First-principles data

AgNCO in P21/m
functional: HSE06+D3(BJ)
calculated widest gap in the density of states around E_F: 3.333 eV
calculated HOMO-LUMO gap: 3.333 eV

AuAg4Sn, slab model of the (010) surface, about 9 Å thick (on the ordered crystal's own axes), with Sb for the outermost Sn
functional: HSEsol
calculated bandgap energy: 0.00 eV

V2Au3 in P4/nmm, Cu substituting for Au (site 2 of 3), 1 in 24
functional: PBEsol
remark: not the ground state
cell length a: 3.278 Å
length of lattice vector c: 14.35 Å
avg. dopant–NN distance (14 neighbors): 2.873 Å
ΔV_atom/V_atom: -0.873 %

ZrRuFeSn in F-43m
functional: PBEsol
electronic DOS in a window of about ±0.4 eV centered on the Fermi energy: 0.361 states/eV per atom

FePt in C2/m, (100) surface, 13.0 Å film
functional: vdW-DF2
calculated bandgap energy: 0.00 eV
measured: bulk FePt (P4/mmm): band gap = 0 eV (metallic, no gap)

SrMg2Au4Al in R-3m, neutral interstitial aluminum (Al_i), 32-atom cell, from the pure elements
functional: HSE06
remark: doubtful: it includes the strain energy of another functional's geometry
defect formation enthalpy ΔH_f: 0.27 eV

La2PtAl in R3m, (11-20)-oriented surface, 6.8 Å film
functional: r2SCAN
work function Φ: 3.23 eV

sodium orthothioborate in C2/c
functional: HSE06
cell length a: 11.86 Å
lattice parameter b: 6.671 Å
length of lattice vector c: 8.411 Å
measured: a = 11.853, b = 6.664, c = 8.406 Å (on the paper's own axes)

cubic Pt3Al, platinum-site tin (Sn_Pt), 1 in 24
functional: HSE06
electronic DOS in a window of about ±0.4 eV centered on the Fermi energy: 0.344 states/eV per atom

GaAl2As2Sb in Imm2, (010)-oriented surface, 6.2 Å film
functional: r2SCAN
ionization potential: 4.88 eV

AgGa7 in Fm-3m, neutral Ag vacancy, 32-atom cell, Ga-rich
functional: SOGGA
remark: doubtful: it includes the strain energy of another functional's geometry
defect formation enthalpy ΔH_f: 0.29 eV

SrCa7 in Fm-3m, K substituting for Sr, 1 in 4
functional: rev-vdW-DF2
electronic DOS in a window of about ±0.4 eV centered on the Fermi energy: 1.246 states/eV per atom

InAl3P3As in Pm
functional: r2SCAN
bulk modulus: 81 GPa

Cu4Zn2Si2TeSe7 in P1
functional: PET-OMAD-S (machine-learned potential)
isotropic shear modulus μ (Hill approximation): 28.28 GPa
polycrystalline Young's modulus (Hill): 74.47 GPa
highest Γ-point phonon frequency of the simulation cell: 408.4 cm^-1
E_mix (ref. Cu2ZnSiTe4 and Cu2ZnSiSe4, both P1): 6.945 meV per atom
Poisson's ratio (Voigt–Reuss–Hill average): 0.317
longitudinal wave velocity of the polycrystalline aggregate: 4.400 km/s

MgPSe3 in R-3, 2D sheet, 3 layers
functional: PET-OMat-S+D3(BJ) (machine-learned potential)
cleavage energy E_cl: 0.33 J m-2

3R-silver gallium oxide, silver-site lithium (Li_Ag), 1 in 7
functional: HSEsol
calculated widest gap in the density of states around E_F: 2.254 eV
calculated HOMO-LUMO gap: 2.254 eV
measured: undoped AgGaO2 (α, delafossite, R-3m): band gap = 2.38 eV